Simulation summary

CoPtNi [Imm2, #44], (100) facet, d_slab = 4.0 Å
functional: PBE
density of states within about 0.2 eV of the Fermi level: 1.306 states/eV per atom
spin polarisation near the Fermi level: -71.19 %
largest spin moment on one atom: 2.048 μB

Ca₂SbCl [P3m1, #156], (11-20) facet, d_slab = 6.9 Å
functional: LDA
electron affinity: 3.14 eV

NbMoS4 [Cm], sheet, 2 layers
functional: PBE+D3(BJ)
mean distance to the nearest neighbour: 2.418 Å
height between the outermost atoms: 9.035 Å
mean spacing of the layers: 5.886 Å

C54 TiSi₂, neutral silicon-site vacancy (V_Si), Si-rich chemical potentials, 36 atoms per supercell, biaxial ε∥ = +2.4% in (001)
functional: r²SCAN
remark: doubtful: it includes the strain energy of another functional's geometry
defect formation energy: 2.37 eV

ZrTiO4 [Pmn21], Nb substituting for Ti, 1 in 4
functional: PBE
lattice constant a: 3.963 Å
lattice constant b: 6.307 Å
lattice constant c: 9.405 Å
mean distance from the doped site to its 5 nearest neighbours: 1.959 Å
change in volume per atom: 1.724 %

InCrO₃ [R3c, #161]
functional: PBEsol
largest spin moment on one atom: 2.798 μB
experiment: InCrO3 (Pnma): ordered moment = 2.5 μB (for Cr, at 1.5 K, by neutron diffraction, on a polycrystal)

InN [F-43m], (110) surface, 3.6 Å film
functional: PBE
ionization energy: 5.45 eV

CdV2O6 [C2/m], (010) surface, 7.2 Å film
functional: HSE06
theoretical smallest direct gap: 4.360 eV

HfRhGa [P-62m, #189], (10-10) facet, d_slab = 6.3 Å
functional: PET-OMAD-S (machine-learned potential)
surface energy: 2.02 J/m2

ordered Si₀.₁₂₅Ge₀.₈₇₅ [Cm, #8], neutral germanium self-interstitial (Geᵢ), 32-site supercell, μ_Si at the Si-rich limit
functional: PET-MAD-S 1.6 (machine-learned potential)
defect formation energy: 3.40 eV

InGaS3 [R3c], (11-20) surface, 6.4 Å film
functional: PBEsol
mean distance to the nearest neighbour: 2.351 Å
distance between the film's outermost nuclei: 5.521 Å
shortest distance between two atoms: 2.248 Å

ordered HgSe₀.₅S₀.₅ [P-4m2, #115]
functional: PBE
theoretical band gap: 0.00 eV

CoTe₂, (010) thin film, around 9 angstroms thick, outermost tellurium swapped out for selenium
functional: r²SCAN
density of states within about 0.2 eV of the Fermi level: 0.772 states/eV per atom

TiWCN [P3m1, #156]
functional: LDA
energy of formation: -0.90 eV/atom

In₄NP₂As [R3m, #160], (11-20) facet, d_slab = 8.2 Å
functional: PET-OMat-S+D3(BJ) (machine-learned potential)
surface energy: 0.62 J/m2

omega-Zr [P6/mmm, #191]
functional: rVV10
theoretical band gap: 0.00 eV
experiment: band gap = 0 eV (ω, a metal, no gap)

Al2PAs [Pm]
functional: GW (G₀W₀@PBE)
theoretical band gap: 2.03 eV

InAlSb2 [P3m1], (11-20) surface, 6.8 Å film
functional: PBE
theoretical band gap: 0.54 eV

WSiC2 [P63mc], neutral Si vacancy, 32-atom cell
functional: PBEsol
density of states within about 0.4 eV of the Fermi level: 0.348 states/eV per atom

ScPb₂NbO₆ [Amm2, #38]
functional: PBE
lattice constant a: 8.110 Å
lattice constant b: 5.889 Å
lattice constant c: 6.023 Å

ordered Ge₀.₇₅Si₀.₂₅ [P-1, #2], neutral germanium-site vacancy (V_Ge) (next to 2 Ge and 2 Si), cell size N_atoms = 32
functional: LDA
theoretical gap between filled and empty levels: 0.000 eV

YAl2Ge2 [P-3m1], Ga substituting for Ge, 1 in 12
functional: PBEsol
substitution energy: 0.07 eV

chalcopyrite In₀.₅Ga₀.₅P, (110) facet, d_slab = 6.0 Å
functional: HSE06@PBE
electron affinity: 4.53 eV

ThGe2 [Cmmm], (100) surface, 4.0 Å film
functional: r²SCAN
work function: 4.86 eV